DFT results

Crystal	Space group	System	lab value	Theory	Remark	Result
Al2Cu	Cmcm	(010) surface, 11.7 Å film	-	EAM (force field)	-	surface energy γ 1.34 J m⁻²
TaTiSi4	Amm2, No. 38	substitutional Ge on the Si site (site 4 of 4), x_Ge = 8.33%	-	GGA-PBEsol	-	DOS near EF (about ±0.4 eV) 0.428 states/eV per atom
Cd2Zn3S5	R3m	(11-20) surface, 7.8 Å film	-	MACE-MPA-0 (machine-learned potential)	-	surface energy γ 0.31 J m⁻²
SiC	Pm	-	-	GGA-PBE	-	DOS near EF (about ±0.4 eV) 0.117 states/eV per atom
Zr4GeSb7	Pm, No. 6	neutral Sb monovacancy (site 7 of 7), 24-atom simulation cell, with respect to the elemental phases	-	MACE-MPA-0 (machine-learned potential)	-	energy of formation 1.04 eV
TaHfSi4	Pmma, No. 51	-	-	LDA	-	DOS near EF (about ±0.4 eV) 0.384 states/eV per atom
Al2Mg3O6	R3m, No. 160	substitutional Ga on the Mg site (site 2 of 3), 1-in-12 replacement	-	GGA-PBEsol	-	calculated width of the largest electronic gap close to EF 3.092 eV; calculated gap between the highest occupied and lowest unoccupied levels 0.000 eV
2H-tungsten ditelluride	P6_3/mmc, No. 194	-	WTe2 (Pmn21): band gap = 0.07 eV (nanostructure, 1 layer, micro-focus laser ARPES at 30-40 K)	rev-vdW-DF2	-	calculated band-gap energy 0.79 eV
Ga4TeSe2S	P3m1	P substituting for Se (site 1 of 2), 1 in 8	-	PBE+D3(BJ)	-	substitutional energy 1.27 eV
boron arsenide	P6_3/mmc, No. 194	2D form, 4 layers thick	-	rev-vdW-DF2	-	electron affinity (EA) 5.15 eV
YGaAlN3	Cc	-	-	PET-MAD-S 1.6+D3(BJ) (machine-learned potential)	-	formation enthalpy -1.40 eV/atom
NiPdGe2	P2_1/m, No. 11	(010) face, film thickness 3.6 Å	-	GGA-PBE	-	workfunction 4.61 eV
RbTlO	P4/nmm	N substituting for O, 1 in 8	-	rSCAN	-	maximum site-projected spin moment 0.586 μB
Cu7InO4	C2/m, No. 12	neutral In on the Cu site (site 3 of 4), 24-atom simulation cell, with respect to the elemental phases	-	GGA-PBEsol	doubtful: it includes the strain energy of another functional's geometry	energy of formation -0.30 eV
Mg3SeO6	R-3, No. 148	-	-	GGA-PBEsol	-	formation enthalpy -2.01 eV/atom
TaAlSr4O8	C2/m, No. 12	substitutional N on the O site (next to 1 Ta), x_N = 12.5%	-	r²SCAN	-	cell spin magnetic moment 1 μB; maximum site-projected spin moment 0.627 μB